YSc3O6 (Ia-3) | G0W0 with the Bethe-Salpeter equation (from r²SCAN) | calculated optical gap by G0W0 and the Bethe-Salpeter equation 5.67 eV | energy of the lowest direct exciton by G0W0 and the Bethe-Salpeter equation 5.73 eV | calculated binding energy of the exciton that the optical gap counts 0.58 eV
C6H12O8·H2O (P-1) | r²SCAN+rVV10 | formation energy -0.74 eV/atom
Y2RhGa (P21/m) | DFT (r2SCAN) | shear modulus 16 GPa | Young's modulus 46 GPa
CaSn2O3 (Pnma), (010) surface | r²SCAN+rVV10 | surface energy 0.21 J/m2
Ti2GeO6 (P42/mnm), no spin | DFT (r2SCAN) | volume 10.1 Å³/atom
Ca2Bi2Se5 (calcium bismuth selenide) (P-3m1) | r²SCAN+rVV10 | formation energy -1.27 eV/atom
Pd2Sb3Se (P-3m1) | r²SCAN+rVV10 | volume 22.4 Å³/atom
In2HfS3 (indium hafnium sulfide) (P21/m), start: r²SCAN | GW (G0W0 from r²SCAN) | calculated band gap 0.69 eV
Pd-Au compound PdAu (R-3m), (02-21) face | RPBE | work function 5.02 eV
Ga8CrTa7F48 (gallium chromium tantalum fluoride) (P1) | DFT (r2SCAN) | formation energy -3.00 eV/atom
Ti3C2 (titanium carbide) (P-3m1), (10-13) face | DFT (r2SCAN) | surface energy 2.05 J/m2
beta-MoB2 (R-3m) | DFT (r2SCAN) | volume 9.1 Å³/atom [experiment: MoB2 (P6/mmm): volume = 8.27 Å³/atom (diffraction)]
Mg-Al-Bi compound Mg14AlBi (P-6m2) | DFT (r2SCAN) | shear modulus 19 GPa | Young's modulus 49 GPa
Sr-Mg-Ga compound SrMg6Ga2 (P4/mmm) | DFT (r2SCAN) | volume 23.5 Å³/atom
Ga4As3N (P-43m) | DFT (r2SCAN) | shear modulus 52 GPa | Young's modulus 131 GPa
Nb-Ga compound Nb3Ga (P42/n) | DFT (PBEsol) | formation energy -0.16 eV/atom
Li2In2GeSe6(201) surface (Cc) | r²SCAN+rVV10 | surface energy 0.45 J/m2
Sr2Si5N8 (Pmn21), Au_i defect | the study of a defect (r²SCAN, against HSE06's band edges) | defect's formation energy in mid-gap, under the growth that favours it 5.23 eV | mid-gap cost of interstitial Au from its element 5.11 eV
wurtzite ZnS, Ni_i defect | the study of a defect (r²SCAN, against HSE06's band edges) | defect's formation energy in mid-gap, under the growth that favours it 2.04 eV | interstitial's formation energy in mid-gap, from its element 2.04 eV
Gd8Al7MoO24 (gadolinium aluminum molybdenum oxide) (P-1), (20-3) face | DFT (r2SCAN) | ionization potential 4.41 eV
Hg2NiTeO6 (R-3) | r²SCAN+U+rVV10 | calculated band gap 0.85 eV
Cs8Sm7YGe8Se32 (P1) | HSEsol (remark: 4f moments left out) | magnetic moment 0.00 μB/atom
Sc4AgZn3 (R-3m) | DFT (r2SCAN) | density 5.33 g/cm³ | energy above competing phases 5 meV/atom | cohesive energy 3.29 eV/atom | states at Fermi level 0.71 per eV per atom
α-BaZn2As2(001) surface | DFT (r2SCAN) (remark: on (001), with the saddle 0.62 eV below the gas) | barrier to splitting gaseous H2O in r2SCAN 0.00 eV
Dy3Er2S6 (dysprosium erbium sulfide) (C2/m) | DFT (r2SCAN) | volume 22.3 Å³/atom
Ag-Au-Sn compound Ag3Au2Sn (Fddd) | DFT (r2SCAN) | shear modulus 22 GPa | Young's modulus 61 GPa
Ba8CrZn7As8F8 (I-4m2) | r²SCANh | volume 21.5 Å³/atom
Ti3Pd7 (C2/m), (111) surface | DFT (r2SCAN) | work function 4.03 eV
BaSiTeO6 (P312) | G0W0 from r²SCAN | calculated band gap by G0W0 6.51 eV
Co8CP24 (Pmmm), no spin | DFT (r2SCAN) | volume 14.0 Å³/atom
BiMgO3 (bismuth magnesium oxide) (P21/c) | hybrid DFT (HSE06) | calculated least direct gap 2.75 eV | calculated band gap with spin-orbit coupling 2.19 eV
Hg2BeTe3 (Cmc21) | r²SCAN+rVV10 | formation energy -0.25 eV/atom